DFT results

We ran DFT-PBE on KBa2GdS4 in I-42m and found that its volume is 29 Å³ per atom.
We ran DFT (r2SCAN) on Tl4WO5 in I-4 and found that its density is 7.28 g/cm³, its energy above competing phases is 87 meV/atom and its cohesive energy is 4.40 eV/atom.
We ran r²SCAN+rVV10 on Pb2CuO3 in Ibam and found that its volume is 18 Å³ per atom.
We ran r²SCAN+U on LiVF3 in R3c and found that its formation energy is -3.0 eV per atom.
We ran HSEsol on enargite-type Cu3SbS4 and found that its volume is 19 Å³ per atom. In the lab, Cu3SbS4 (I-42m) shows a volume of 19.49 Å³/atom (diffraction).
We ran DFT (r2SCAN) on Li8HfO6 in R-3 and found that its density is 4.17 g/cm³ and its cohesive energy is 4.80 eV/atom.
When Pb2MgF6 in P-3 is calculated with hybrid DFT (HSE06), the computed band gap is 6.1 eV.
When MnCoSi in P4/nmm (transition: Néel) is calculated with r²SCAN linear response, Monte Carlo, the Néel temperature by linear response is 786 K. In experiments on MnCoSi (TiNiSi type, Pnma), the Néel temperature is 380 K (approximate).